1. Mg-Sc-In compound MgSc2In (Fm-3m), Ca replacing Mg, 1 in 8: r2SCAN meta-GGA lattice parameter along the a axis 7.138 angstrom, average distance from the dopant site to its 8 nearest neighbors 3.194 angstrom, ΔV_atom/V_atom 1.782 %
2. CaAl2B2O7 (R32), Ga substituting for Al, 1 in 8: HSE06 hybrid DFT lattice parameter along the a axis 4.810 angstrom, lattice parameter c 23.75 angstrom, average distance from the dopant site to its 4 nearest neighbors 1.827 angstrom, ΔV_atom/V_atom 0.651 %
3. Pd-Ag compound Pd2Ag7 (P-31m), Au replacing Ag (next to 10 Ag and 2 Pd), 1 in 21: r2SCAN meta-GGA lattice parameter along the a axis 4.983 angstrom, lattice parameter c 6.968 angstrom, average distance from the dopant site to its 12 nearest neighbors 2.875 angstrom, ΔV_atom/V_atom 0.090 %
4. orthorhombic InS: DFT (PBEsol) lattice parameter along the a axis 4.359 angstrom, unit-cell edge length b 10.70 angstrom, lattice parameter c 3.951 angstrom [lab value: a = 4.451, b = 10.65, c = 3.946 Å (orthorhombic, single crystal, 275 K, single-crystal X-ray diffraction, on the paper's own axes)]
5. Ru-Rh compound Ru5Rh (C2/m): r2SCAN meta-GGA lattice parameter along the a axis 9.740 angstrom, unit-cell edge length b 2.702 angstrom, lattice parameter c 12.69 angstrom
6. ErTiSi (P4/nmm): DFT (PBEsol) lattice parameter along the a axis 3.982 angstrom, lattice parameter c 7.529 angstrom, density ρ 6.765 g/cm3, mean distance to the closest neighbouring atom 2.751 angstrom, shortest interatomic distance d_min 2.662 angstrom [lab value: a = 4.003 Å (powder X-ray diffraction)]
7. CaCu2O3 (calcium copper oxide) (Pmmn), Ga replacing Cu, 1 in 16: r2SCAN meta-GGA lattice parameter along the a axis 4.162 angstrom, unit-cell edge length b 9.881 angstrom, lattice parameter c 3.545 angstrom, average distance from the dopant site to its 4 nearest neighbors 1.938 angstrom, ΔV_atom/V_atom -0.489 %
8. KTlTe5 (potassium thallium telluride) (Cm): DFT (PBEsol) lattice parameter along the a axis 11.00 angstrom, unit-cell edge length b 8.700 angstrom, lattice parameter c 5.673 angstrom
9. MnPtSe4 (manganese platinum selenide) (C2/m), vanadium replacing Mn, 1 in 6: r2SCAN+rVV10 (remark: not the ground state) lattice parameter along the a axis 12.64 angstrom, unit-cell edge length b 3.656 angstrom, lattice parameter c 6.328 angstrom, average distance from the dopant site to its 6 nearest neighbors 2.537 angstrom, ΔV_atom/V_atom 0.466 %
10. Zn-Pt-Ag compound Zn2Pt19Ag15 (Cm), far pair: r2SCAN meta-GGA lattice parameter along the a axis 9.339 angstrom, unit-cell edge length b 8.372 angstrom, lattice parameter c 14.84 angstrom, d_min(Zn–Zn) 4.704 angstrom
11. Co-Pt-Cu compound Co2Pt3Cu (P4/mmm): r2SCAN meta-GGA lattice parameter along the a axis 2.704 angstrom, lattice parameter c 10.98 angstrom, density ρ 15.86 g/cm3, mean distance to the closest neighbouring atom 2.632 angstrom, shortest interatomic distance d_min 2.618 angstrom
12. In2AlSb3 (indium aluminum antimonide) (P1): DFT (PBEsol) lattice parameter along the a axis 4.313 angstrom, unit-cell edge length b 4.317 angstrom, lattice parameter c 8.484 angstrom
13. NaAgTl2F6 (R3), Cl substituting for F (2-fold site), 1 in 18: HSE06 hybrid DFT lattice parameter along the a axis 6.304 angstrom, lattice parameter c 16.12 angstrom, average distance from the dopant site to its 2 nearest neighbors 2.582 angstrom, ΔV_atom/V_atom 3.176 %
14. CsPH (P1): HSE06 hybrid DFT lattice parameter along the a axis 5.565 angstrom, unit-cell edge length b 6.578 angstrom, lattice parameter c 6.570 angstrom
15. Ba-Fe-Al compound BaFe2Al9 (P6/mmm), Mn replacing Fe, 1 in 4: r2SCAN meta-GGA lattice parameter along the a axis 8.005 angstrom, lattice parameter c 3.951 angstrom, average distance from the dopant site to its 9 nearest neighbors 2.509 angstrom, ΔV_atom/V_atom 1.676 %
16. RbSnSe2S (P-1), Te replacing S, 25% Te: r2SCAN meta-GGA lattice parameter along the a axis 7.007 angstrom, unit-cell edge length b 7.412 angstrom, lattice parameter c 8.029 angstrom, average distance from the dopant site to its 2 nearest neighbors 2.826 angstrom, ΔV_atom/V_atom 3.257 %